mBEEF gives Au2Ag [I4/mmm, no. 139] a near-Fermi-level density of states (DOS, window half-width ≈ 0.4 eV) of 0.267 states/eV per atom.

HSE predicts that a neutral W-on-Ti antisite (14-fold site) in Ti2V5W5 [P3m1] (36-atom cell) has a near-Fermi-level density of states (DOS, window half-width ≈ 0.4 eV) of 0.849 states/eV per atom.

r2SCAN+SOC gives La at the Ba position (LaBa) in BaAg2Sn2 [I4/mmm, no. 139] (substitution level 1/5) a near-Fermi-level density of states (DOS, window half-width ≈ 0.4 eV) of 0.358 states/eV per atom.

GGA-PBEsol gives a neutral Sb vacancy (8-fold site) in La4Sb3O4 [C2] (33-atom cell) (remark: doubtful: the average over energy may be far from the value at the Fermi level itself, and can even change the other way) a near-Fermi-level density of states (DOS, window half-width ≈ 0.4 eV) of 0.184 states/eV per atom.

HISS predicts that Ta substituting for Hf in MgHfZrPd [P4mm] (1 in 8) has a near-Fermi-level density of states (DOS, window half-width ≈ 0.4 eV) of 0.423 states/eV per atom.

r²SCAN predicts that Pt2Cu4Al [Cm, no. 8] has a near-Fermi-level density of states (DOS, window half-width ≈ 0.4 eV) of 0.372 states/eV per atom.

OFR2 gives Hf2In [P2_1/m, no. 11] a near-Fermi-level density of states (DOS, window half-width ≈ 0.4 eV) of 0.753 states/eV per atom.

GFN1-xTB (tight binding) predicts that TiSe [P-6m2, no. 187] has a near-Fermi-level density of states (DOS, window half-width ≈ 0.4 eV) of 3.174 states/eV per atom.

GGA-PBEsol predicts that Au2Zn2In [I4/mmm] has a near-Fermi-level density of states (DOS, window half-width ≈ 0.4 eV) of 0.313 states/eV per atom.

GGA-PBEsol gives RuRh5Al6 [Immm] a near-Fermi-level density of states (DOS, window half-width ≈ 0.4 eV) of 0.175 states/eV per atom.

r2SCAN+rVV10 gives Ca3LaNi8 [R3m, no. 160] a near-Fermi-level density of states (DOS, window half-width ≈ 0.4 eV) of 0.757 states/eV per atom.

HLE17 gives Sn3WSe8 [P-3m1, no. 164] a near-Fermi-level density of states (DOS, window half-width ≈ 0.4 eV) of 0.482 states/eV per atom.

GGA-PBEsol gives Mo3IrPtAl3 [R3, no. 146] a near-Fermi-level density of states (DOS, window half-width ≈ 0.4 eV) of 0.820 states/eV per atom.

HSE predicts that YFe4Ge2 [P4_2/mnm, no. 136] has a near-Fermi-level density of states (DOS, window half-width ≈ 0.4 eV) of 0.428 states/eV per atom, a spin polarization around the Fermi energy of -25.06 % and a maximum local spin moment of 2.849 μ_B. As measured, YFe4Ge2 (Pnnm) has an ordered moment of 0.63 μB (polycrystal, for Fe, 1.5 K, neutron powder diffraction).

r²SCAN gives a neutral missing Ge atom (VGe) (site 8 of 8) in TaNb2MoGe8 [Pm, no. 6] (24-site supercell) a near-Fermi-level density of states (DOS, window half-width ≈ 0.4 eV) of 0.490 states/eV per atom.

r2SCAN+D3(BJ) predicts that Hf at the Mo position (Hf(Mo)) (site 2 of 2) in V5Mo3 [P4/mmm, no. 123] (substitution level 1/12) has a near-Fermi-level density of states (DOS, window half-width ≈ 0.4 eV) of 1.126 states/eV per atom.